Computed values

[PBE0@PBE] ordered SnS1.25Se0.75 (Cm): theoretical E_gap = 1.89 eV [experiment: SnS1.25Se0.75 (alloy, P-3m1): optical gap 1.71 eV (300 K, piezoreflectance)]
[GGA-PBE] cubic perovskite CaZrO3, started as Pm-3m: a-axis lattice constant = 4.138 Å, calculated density = 4.202 g cm⁻³, mean nearest-neighbour (NN) spacing = 2.240 Å, min. NN distance for Zr = 2.069 Å [experiment: a = 4.02 Å (diffraction); CaZrO3 (perovskite type, Pnma): density 4.621 g/cm³ (X-ray cell volume)]
[GGA-PBE] C2 Si1 Ta1 (P63mc): a-axis lattice constant = 3.224 Å, lattice parameter c = 11.06 Å, calculated density = 7.772 g cm⁻³, mean nearest-neighbour (NN) spacing = 1.970 Å
[GGA-PBEsol] ordered Hf0.6Zr0.4O2 (R-3m): mean atomic volume = 10.7 Å3/atom
[LDA] Ag1 In1 Te2 (I-42d) (remark: doubtful: the gap is so narrow that the bands may be crossed or inverted): theoretical E_gap = 0.03 eV [experiment: band gap 1.03 eV]
[GFN1-xTB (tight binding)] ordered NbW0.5Mo0.5S4 (Pmm2), +3% uniaxial strain along [100] (remark: doubtful: this method may have relaxed the cell to another structure than the given one): mean atomic volume = 17.1 Å3/atom
[GGA-PBEsol] Ta3NbC2 (Pm): DOS within ~0.4 eV of EF = 0.330 states/eV per atom, energy per atom referenced to the P2/m atomic arrangement = -0.751 meV per atom
[GGA-PBEsol] ordered Hf0.5Zr1.5NbN3 (P3m1), +0.5% biaxial strain in the (0001) plane (remark: doubtful): elastic strain energy = 0.822 meV per atom